Calculated properties

At the PBEsol level, rhombohedral AgScSe2 in R-3m shows a volume of 21.0 Å^3/atom. At the MS-B86bl level, rhombohedral La3RuBi in R3m shows a volume of 32.5 Å^3/atom. According to PET-MAD-S 1.6 (machine-learned potential), hexagonal NaAuF2 in P63/mmc has a volume of 13.2 Å^3/atom. At the optB88-vdW level, CaHOF in R3m (-0.8% biaxial strain in the (0001) plane) shows a volume of 13.7 Å^3/atom. When ZnAg (Pm-3m) is measured, the volume is 15.72 Å³/atom (diffraction). According to rev-vdW-DF2, tetragonal ZnAg in P4/nmm has a volume of 15.8 Å^3/atom. According to PBEsol, trigonal MgPt3Ag2 in P-3m1 has a volume of 15.6 Å^3/atom. In experiments on NbSi2 (P6222), the volume is 14.60 Å³/atom (diffraction). According to r²SCAN+SOC, orthorhombic NbSi2 in Cmcm has a volume of 15.0 Å^3/atom. At the vdW-DF2 level, Sr3Sb2O8 in R-3m shows a volume of 17.2 Å^3/atom. At the PBEsol level, tetragonal Ru2Al3 in I4/mmm shows a volume of 13.5 Å^3/atom. Experimentally, BaGeP2O8 (C2/m) has a volume of 12.95 Å³/atom (293 K, diffraction). According to vdW-DF-cx, yavapaiite-type BaGeP2O8 in C2/m has a volume of 12.7 Å^3/atom. According to WC, orthorhombic Li2SiS3 in Cmc21 (at 4 GPa) has a volume of 17.9 Å^3/atom. Experiment gives ZrO2 (P21/c) at ambient pressure a volume of 11.72 Å³/atom (diffraction). According to r2SCAN, rutile-type ZrO2 (at 6 GPa) has a volume of 12.5 Å^3/atom.